IrSi3P3 (#1) by HSE06 hybrid DFT => calculated band-gap energy 1.51 eV [measured: IrSi3P3 (Cm): smallest direct gap = 1.8 eV (powder, diffuse reflectance)]
CaY2SnO6 (#148) by HSE06 hybrid DFT => calculated band-gap energy 5.69 eV
Ca3PN (Pnma) by HSE06 hybrid DFT => calculated band-gap energy 2.10 eV
Sr2AcTaN4 (Pmn21) by HSE06 hybrid DFT => calculated band-gap energy 2.50 eV
Sc2WRh9 (#123) by r2SCAN meta-GGA => calculated band-gap energy 0.00 eV
K3CuZn2F9 (#12) by r2SCAN meta-GGA => calculated band-gap energy 0.88 eV
In3TaO7 (#2) by GW (G0W0@r²SCAN) => calculated band-gap energy 3.24 eV
C12H8ClNO5S (#2) by HSE06 hybrid DFT => calculated band-gap energy 3.22 eV
Mg2Ge (#189) by HSE06 hybrid DFT => calculated band-gap energy 0.00 eV [measured: Mg2Ge (Fm-3m): band gap = 0.53 eV (300 K, indirect)]
NiVSe4 (#10) by HSE06 hybrid DFT => calculated band-gap energy 0.00 eV
Sm3Au3Sb4 (I-43d) by HSE06 hybrid DFT (remark: 4f levels left out) => calculated band-gap energy 0.91 eV
NaLi2ZnF6 (C2/c) by HSE06 hybrid DFT => calculated band-gap energy 1.28 eV